Simulation summary

| Crystal | Space group | Case | Functional | Computed Eg^dir [eV] | experimental value |
|---|---|---|---|---|---|
| aluminum scandium nitride AlSc2N3 | I4/mmm, No. 139 | - | DFT (PBE) | 0.414 | - |
| caesium cadmium fluoride | Pm-3m, No. 221 | - | DFT-LDA | 4.640 | - |
| disilicon dinitride oxide | Cmc21, No. 36 | biaxially strained by +1.2% in the (001) plane | r2SCAN meta-GGA | 5.266 | - |
| Mg4SeTe3 | Pm, No. 6 | - | HSE06@PBE | 2.870 | - |
| rock-salt AgCl | Fm-3m | -1% biaxial strain in the (111) plane | DFT (PBEsol) | 2.746 | unstrained AgCl (Fm-3m): smallest direct gap = 5.15 eV (single crystal, direct transition at zone centre) |
| tungstic oxide | P-421m, No. 113 | uniaxial strain ∥ [110]: +1.5%, transverse dimensions constant | HSE06@PBE | 3.030 | unstrained WO3 (P21/c): smallest direct gap = 3.5 eV (direct optical gap, photoelectrochemical) |
| lead mercury selenide PbHgSe2 | P3m1, No. 156 | - | B3PW91 | 1.651 | - |
| HfTiSiGeO8 | Imm2, No. 44 | at the lattice parameters of HfSnSiGeO8 | r2SCAN meta-GGA | 1.807 | - |
| TiO2-II | Pbcn | - | PBEsol0 | 4.905 | TiO2 (anatase, I41/amd): smallest direct gap = 3.98 eV (experiment quoted from earlier work) |
| GeSi11 | P3m1, No. 156 | - | DFT-LDA | 0.870 | - |
| wurtzite aluminium arsenide | P63mc, No. 186 | under biaxial strain of +3.6% in the (10-10) plane, other dimensions fixed | GW (G0W0 from PBE) | 1.870 | unstrained AlAs (F-43m): smallest direct gap = 3.02 eV (300 K) |
| cubic SrTiO3 | Pm-3m | -1% biaxial strain in the (001) plane | GW (G0W0 from PBE) | 3.600 | unstrained SrTiO3 (Pm-3m): smallest direct gap = 3.74 eV (photoelectrolysis quantum efficiency) |
| H2PbMoO6 | R-3, No. 148 | at the lattice parameters of H2SnMoO6 | HSE06@PBE | 2.617 | - |
| lanthanum lutetium scandium oxide LaLuSc2O6 | P-3m1, No. 164 | - | PBEsol0 | 5.581 | - |
| Sn4S5Se3 | R3m, No. 160 | biaxially strained by +0.8% in the (0001) plane | HSE06@PBE | 1.319 | unstrained SnS1.25Se0.75 (alloy, P-3m1): optical gap = 1.71 eV (300 K, piezoreflectance) |
| Al6P5As | Pm, No. 6 | - | HSE06 hybrid DFT | 2.167 | - |